Computed values

tetragonal TaGa₂Al₃ (P4̄m2) was studied in r2SCAN, where its near-Fermi-level density of states (DOS, window half-width ≈ 0.2 eV) equals 0.438 states/eV per atom.

Sn2AsS (R-3m) (-2.4% uniaxial strain along [11-20]) was studied in HISS, where its near-Fermi-level density of states (DOS, window half-width ≈ 0.2 eV) equals 0.381 states/eV per atom, its Fermi velocity averaged over the Fermi surface equals 7.976 10⁵ m/s and its longitudinal stress in uniaxial tension (+) or compression (−) equals -1.177 GPa.

trigonal Zr₄Pt₂CN (P3̄m1) was studied in PBEsol, where its near-Fermi-level density of states (DOS, window half-width ≈ 0.2 eV) equals 0.685 states/eV per atom, its G_H equals 67.48 GPa, its isotropic Young's modulus in the Voigt–Reuss–Hill (VRH) scheme equals 180.9 GPa, its elastic stiffness coefficient c11 equals 246.7 GPa, its elastic stiffness coefficient c12 equals 129.8 GPa and its elastic stiffness coefficient c13 equals 163.8 GPa.

ZrHfRu2 (P4/mmm) (on the lattice of ZrTaRu2) was studied in HSE06, where its near-Fermi-level density of states (DOS, window half-width ≈ 0.2 eV) equals 0.176 states/eV per atom and its Fermi velocity averaged over the Fermi surface equals 6.199 10⁵ m/s.

Within r2SCAN, rhombohedral CuGePTe (R3m) is found to have a near-Fermi-level density of states (DOS, window half-width ≈ 0.2 eV) of 0.291 states/eV per atom and a Fermi velocity averaged over the Fermi surface of 4.302 10⁵ m/s.

Mg2Hg3O5 (I4/mmm) was studied in SCAN, where its near-Fermi-level density of states (DOS, window half-width ≈ 0.2 eV) equals 0.263 states/eV per atom.

Sn3TeS3Se2 (Cm) was studied in LDA, where its near-Fermi-level density of states (DOS, window half-width ≈ 0.2 eV) equals 0.098 states/eV per atom.

Within PBEsol, tetragonal La₂PTe (P4/mmm) (keeping the La₂AsTe lattice) is found to have a near-Fermi-level density of states (DOS, window half-width ≈ 0.2 eV) of 0.408 states/eV per atom, a Fermi velocity averaged over the Fermi surface of 6.396 10⁵ m/s, a Drude plasma energy ħω_p averaged over directions of 3.967 eV, an in-plane Drude plasma frequency of 4.003 eV, a ħω_p,c of 3.894 eV and a ⟨ρλ⟩ (orientational average) of 21.13 10⁻¹⁶ Ω m².

orthorhombic ScIr₂CuB₂ (Cmmm) was studied in PBEsol, where its near-Fermi-level density of states (DOS, window half-width ≈ 0.2 eV) equals 0.511 states/eV per atom, its G_H equals 108.4 GPa, its isotropic Young's modulus in the Voigt–Reuss–Hill (VRH) scheme equals 279.8 GPa, its Hill-averaged Poisson ratio equals 0.290, its longitudinal wave speed c_L in a polycrystal equals 5.606 km s⁻¹ and its v_t (polycrystal) equals 3.046 km s⁻¹.

Within LDA, tetragonal VWRh₆ (P4/mmm) is found to have a near-Fermi-level density of states (DOS, window half-width ≈ 0.2 eV) of 0.667 states/eV per atom.

tetragonal Ti₂Co (I4/mmm) (at 4 gigapascals) was studied in r2SCAN+SOC, where its near-Fermi-level density of states (DOS, window half-width ≈ 0.2 eV) equals 0.753 states/eV per atom, its maximum local spin moment equals 1.176 μ_B and its maximum on-site orbital magnetic moment (absolute value) equals 0.036 μ_B.

rhombohedral CaHfSb₂ (R3m) was studied in LAK, where its near-Fermi-level density of states (DOS, window half-width ≈ 0.2 eV) equals 0.224 states/eV per atom and its Fermi velocity averaged over the Fermi surface equals 5.756 10⁵ m/s.

Within PBEsol+D3(BJ), MgLaZnIn2 (I-4m2) is found to have a near-Fermi-level density of states (DOS, window half-width ≈ 0.2 eV) of 0.272 states/eV per atom.

Within TASK, D022-Mn₃Ga (I4/mmm) is found to have a near-Fermi-level density of states (DOS, window half-width ≈ 0.2 eV) of 0.412 states/eV per atom, a Fermi velocity averaged over the Fermi surface of 4.334 10⁵ m/s, an electron spin polarization in an energy window around E_F of 10.93 % and a maximum local spin moment of 3.948 μ_B. Experimentally, it has an ordered moment of 2 μB (powder, for Mn, neutron diffraction).

trigonal CoCuIn₃ (P3m1) ((112̄0)-plane biaxial strain: +3%) was studied in HSE06, where its near-Fermi-level density of states (DOS, window half-width ≈ 0.2 eV) equals 0.302 states/eV per atom.

Within optB86b-vdW, Ca2N2F (C2/c) is found to have a near-Fermi-level density of states (DOS, window half-width ≈ 0.2 eV) of 0.286 states/eV per atom.